Computed values

celestine (SrSO4) (space group Pnma)
functional: HSEsol
formation energy: -2.42 eV atom⁻¹
lab value: formation enthalpy = -1453.1 kJ/mol (298 K)

cubic K (space group Im-3m)
functional: BEEF-vdW
isotropic modulus of rigidity: 1.13 GPa
polycrystalline Young's modulus E: 3.09 GPa
Poisson's ratio (polycrystalline average): 0.366
C11: 4.2 GPa
C12: 3.7 GPa
C13: 3.7 GPa
lab value: shear modulus = 1.3 GPa (bcc), Young's modulus = 3.6 GPa (bcc), Poisson's ratio = 0.35 (bcc), C11 = 3.715 GPa (single crystal), C12 = 3.1 GPa (300 K)

orthorhombic BeSiN2 (space group Pna21)
functional: HSEsol
formation energy: -1.43 eV atom⁻¹

α-MoO3 (space group Pnma)
functional: revPBE
remark: it relaxed far from the starting structure; without LO-TO splitting
ω_max(Γ): 1017 cm⁻¹
lab value: highest zone-centre phonon = 996 cm⁻¹ (298 K, b_u Mo-O1 stretch, infrared spectroscopy)

cubic Mg2Ge
functional: PBE
formation energy: -0.27 eV atom⁻¹
lab value: formation enthalpy = -115.2 kJ/mol (cubic, 298 K)

graphite (C) (space group P63/mmc)
functional: revPBE
remark: it relaxed far from the starting structure
volume: 14.7 Å3/atom
lab value: volume = 8.82 Å³/atom (diffraction)

monoclinic SrCrO4
functional: HSEsol
unit cell dimension a: 6.659 Å
b lattice parameter: 7.324 Å
c: 8.498 Å
angle β between lattice vectors a and c: 126.33 degrees
lab value: a = 7.065, b = 7.376, c = 6.741 Å (monazite-type, P21/n setting, powder XRD, on the paper's own axes)

orthorhombic RuGa2 (space group Fddd)
functional: SCAN
calculated Eg: 0.32 eV
lab value: optical gap = 0.85 eV (300 K, direct)

rock-salt RbI (space group Fm-3m)
functional: PET-OMat, harmonic, on a structure that the potential relaxed and DFT didn't
remark: without LO-TO splitting
ω_max(Γ): 64 cm⁻¹
lab value: RbI (Fm-3m): highest zone-centre phonon = 76 cm⁻¹ (film, far-infrared transmission)

Ti3AlC2 (space group P63/mmc)
functional: r2SCAN
isotropic modulus of rigidity: 138 GPa
polycrystalline Young's modulus E: 326 GPa
Poisson's ratio (polycrystalline average): 0.178
C11: 380 GPa
C12: 79.9 GPa
C13: 70.9 GPa
lab value: shear modulus = 124 GPa (295 K, pulse-echo ultrasound), Young's modulus = 297 GPa, Poisson's ratio = 0.2

tetragonal LiBa4Ga5Se12 (space group P-421c)
functional: PBE0
unit cell dimension a: 13.735 Å
c: 6.547 Å
lab value: a = 13.591, c = 6.515 Å (93 K, diffraction)

calcite-type GaBO3 (space group R-3c)
functional: AM05
calculated Eg: 4.17 eV